Simulation summary

Formula; Symmetry; Case; Functional; Remark; Result; measured
CuHg2AlS4; I-4; -; GGA-PBEsol; -; bulk modulus B0 73 GPa; -
zinc-blende aluminum antimonide; -; under an applied pressure of 2 GPa; MS-PBEl; -; cell volume per atom 29 Å3/atom; AlSb (F-43m) at ambient pressure: volume 28.86 Å³/atom (diffraction)
HfNbV4; F-43m; -; HSE; -; wavenumber of the lowest-lying optical phonon at the Brillouin zone centre (negative if imaginary) 93.95 cm^-1; -
intermetallic Au2CuAgIn8; I4/mmm, #139; -; DFT-LDA; -; mean density of states in a window of roughly ±0.4 eV centred on EF 0.341 states/eV per atom; -
La3YSc4Sb4; I4mm; +1.8% shear strain between [001] and [100]; HSE; -; "mean density of states in a window of roughly ±0.4 eV centred on EF 0.681 states/eV per atom; total energy per atom referenced to zero strain 1.030 meV atom⁻¹; σ_shear 0.663 GPa"; -
yttrium cadmium bismuth oxide (YCd2BiO6); R3, #146; -; HSE; -; theoretical smallest direct gap 2.702 eV; -
BiSb3SeTe5; Pm, #6; using the InSb3SeTe5 cell parameters; rVV10; -; wavenumber of the lowest-lying optical phonon at the Brillouin zone centre (negative if imaginary) 38.57 cm^-1; -
GaAlN2; R-3m; +2.25% uniaxial strain along [0001], other dimensions held; MACE-MPA-0 (machine-learned potential); -; "total energy per atom referenced to zero strain 7.130 meV atom⁻¹; σ (uniaxial, tension positive) 11.15 GPa"; -
tungsten telluride (W3Te4); P6_3/m, #176; -; GGA-PBEsol; -; bulk modulus B0 71 GPa; -
wurtzite-derived Mg2N3P; -; +0.5% uniaxial strain parallel to [001]; r2SCAN+D3(BJ); -; theoretical band gap Eg 4.4 eV; unstrained Mg2N3P (Cmc21): band gap 5.3 eV (powder, N K-edge X-ray emission and absorption spectroscopy)
Sn2GePb5; Pm; +3% biaxial strain in the (001) plane; HSE03; -; "mean density of states in a window of roughly ±0.2 eV centred on EF 0.170 states/eV per atom; average in-plane stress (tensile positive) 1.895 GPa"; -
lanthanum palladium silicide (LaPd3Si); P4mm, #99; -; r²SCAN; -; ΔEf -0.9 eV/atom; -
LiSnAs; P3m1; -; vdW-DF-C09; -; ΔEf -0.3 eV/atom; -
layered LiMoO2; R-3m, #166; under an applied pressure of 2 GPa; HSE12s; -; cell volume per atom 9 Å3/atom; -
Cs4Cu3Ag; Pmm2; +2% biaxial strain in the (001) plane; BEEF-vdW; -; average in-plane stress (tensile positive) 0.318 GPa; -
strontium scandium oxide (Sr2Sc2O5); C2/m, #12; under an applied pressure of 5 GPa; GW (G₀W₀@r2SCAN); -; theoretical band gap Eg 5.2 eV; -
molybdenum monoarsenide (MoAs); P-6m2, #187; -; DFT-LDA; -; wavenumber of the lowest-lying optical phonon at the Brillouin zone centre (negative if imaginary) 293.0 cm^-1; -
intermetallic InNiSn; F-43m, #216; -; DFT-LDA; -; "mean density of states in a window of roughly ±0.2 eV centred on EF 0.354 states/eV per atom; Fermi velocity averaged over the Fermi surface 9.570 10⁵ m/s"; -
intermetallic MgCeSn; I4/mmm, #139; -; GGA-PBEsol; -; "mean density of states in a window of roughly ±0.2 eV centred on EF 2.813 states/eV per atom; spin polarisation in the vicinity of the Fermi level 75.52 %; highest spin moment of any atom 0.745 μ_B"; MgCeSn (Pnma): ordered moment 1.45 μB (for Ce, 2 K, neutron powder diffraction)
PtSi3Ti4; Cmmm, #65; -; vdW-DF3-opt1; -; cell volume per atom 14 Å3/atom; -
La2PtCuC; P4/mmm; -; GGA-PBEsol; -; wavenumber of the lowest-lying optical phonon at the Brillouin zone centre (negative if imaginary) 24.02 cm^-1; -
barium magnesium copper arsenide (BaMgCuAs2); I-4m2, #119; -; r2SCAN+SOC; -; mean density of states in a window of roughly ±0.2 eV centred on EF 0.484 states/eV per atom; -
BaMg2Sb2; C2/c; -; GGA-PBEsol; -; relative total energy (I4/mmm phase taken as zero) 60.04 meV atom⁻¹; -
BrSi2; R-3m, #166; using the Si2Cl cell parameters; TASK; -; theoretical band gap Eg 1.4 eV; -
ordered Sc0.5In0.5N; P3m1, #156; -; GGA-PBEsol; -; theoretical band gap Eg 1.4 eV; -
AsBa4BiSb2Zn2; Pm, #6; -; r2SCAN+rVV10+SOC; doubtful: it includes the strain energy of another functional's geometry; ΔEf -1.0 eV/atom; -
Al2AsIn2N2P; P1, #1; -; r²SCAN; -; "density 4.944 g/cc; average nearest-neighbor distance 2.112 Å; length of lattice vector a 5.267 Å; unit cell dimension b 5.273 Å; unit-cell edge length c 6.109 Å; mean nearest-neighbour (NN) distance of indium for a coordination number of 2 2.233 Å"; -
AsBaSb; Amm2, #38; -; HSE; -; "shear modulus (VRH average) 21.46 GPa; isotropic Young's modulus in the Voigt–Reuss–Hill (VRH) scheme 53.46 GPa; VRH Poisson's ratio 0.246; aggregate compressional wave velocity VP 3.350 km/s; shear sound speed (polycrystalline) 1.945 km/s; θD from elastic constants 201.2 K"; -
lithium tantalum ruthenium germanide (LiTaRuGe); F-43m, #216; -; GGA-PBEsol; -; "hole effective mass mh* harmonically averaged over directions 0.593 m_0; shear modulus (VRH average) 87.18 GPa; isotropic Young's modulus in the Voigt–Reuss–Hill (VRH) scheme 227.0 GPa; stiffness matrix element C11 257.6 GPa; stiffness matrix element C12 157.3 GPa"; -
Al4In2N3P3; P3m1, #156; -; HSE; doubtful: it includes the strain energy of another functional's geometry; ΔEf -0.5 eV/atom; -
copper germanium telluride (Cu2GeTe3); Imm2, #44; ε = -2.25% along [001], all other strain components zero; r2SCAN-L; -; mean density of states in a window of roughly ±0.2 eV centred on EF 0.167 states/eV per atom; -
dititanium nitride (Ti2N); P-3m1, #164; -; HSE; without LO-TO splitting; top zone-centre optical mode 585 cm^-1; -